When hedenbergite (CaFeSi<sub>2</sub>O<sub>6</sub>) is calculated with MS2, the G (polycrystalline average) is 72.9 GPa, the aggregate Young's modulus is 185 GPa, the polycrystalline Poisson's ratio ν is 0.268, the elastic stiffness c11 is 238 GPa, the elastic stiffness c12 is 102 GPa and the elastic stiffness c13 is 73.9 GPa. When it is measured, the shear modulus is 61.8 GPa (Brillouin scattering).

We ran revTPSS on indium fluoride (R-3c, #167) and found that its lattice constant a is 5.579 Å and its c-axis length is 14.483 Å. Measurements on it find a = 5.419, c = 14.43 Å (VF3 type).

When double hexagonal close-packed lanthanum is calculated with optB88-vdW, the m<sub>spin</sub>(La) is 0.00 μB.

When CeOs<sub>4</sub>P<sub>12</sub> (Im-3, #204) is calculated with r²SCAN+D4, the elastic stiffness c33 is 375 GPa, the elastic stiffness c44 is 131 GPa and the elastic stiffness c66 is 131 GPa.

When scheelite strontium tungstate (I4<sub>1</sub>/a, #88) is calculated with PBE0, the lattice constant a is 5.445 Å and the c-axis length is 11.965 Å. Experiment gives it a = 5.4, c = 11.9 Å (tetragonal).

When beta-gallium oxide is calculated with BLYP, the computed bandgap is 1.86 eV. Measurements on it find a band gap of 4.9 eV (monoclinic).

When wolframite-type MgWO4 (P2/c) is calculated with AM05, the average volume per atom is 11.0 A^3/atom. In the lab, it shows a volume of 10.98 Å³/atom (diffraction).

We ran QSGW with the vertex on lithium trihydrogen selenite (Pc, #7) (single point on the r2SCAN geometry) and found that its computed E<sub>g</sub>^dir is 8.09 eV. In the lab, Li(H2SeO3)(HSeO3) (Pc) shows an optical gap of 4.9 eV (single crystal, 298 K, approximate value, optical absorption edge).

We ran RPBE on rock-salt cobalt(II) oxide (Fm-3m, #225) and found that its zone-center TO phonon frequency is 293 cm⁻¹. Measurements on it find a zone-centre TO phonon of 347 cm⁻¹ (rock-salt, neutron scattering).

We ran BEEF-vdW on barium hexaboride (Pm-3m, #221) and found that its G (polycrystalline average) is 131 GPa, its aggregate Young's modulus is 302 GPa, its polycrystalline Poisson's ratio ν is 0.153, its elastic stiffness c11 is 382 GPa, its elastic stiffness c12 is 26.2 GPa and its elastic stiffness c13 is 26.2 GPa. Experiment gives it a Young's modulus of 385.4 GPa (293 K).

When Cs3Bi2I6Cl3 (P-3m1) is calculated with RPBE (remark: it relaxed far from the starting structure), the enthalpy of formation is -1.14 eV atom⁻¹.

We ran PET-OMAD, harmonic, on a structure that the potential relaxed and DFT didn't on zinc telluride and found that its zone-center TO phonon frequency is 184 cm⁻¹. As measured, it has a zone-centre TO phonon of 177 cm⁻¹ (sphalerite).

We ran DFT-LDA on half-Heusler MnPtSn and found that its enthalpy of formation is -0.13 eV atom⁻¹.

When dimorphite (tetraarsenic trisulfide) is calculated with HSEsol, the elastic stiffness c33 is 7.9 GPa, the elastic stiffness c44 is 4.4 GPa and the elastic stiffness c66 is 3.3 GPa.

We ran RPBE on C14 Laves phase TaFe<sub>2</sub> and found that its average volume per atom is 13.4 A^3/atom.

When Ni2TiSn (Fm-3m) is calculated with r²SCANh, the magnetic moment is 0.00 μ_B/atom.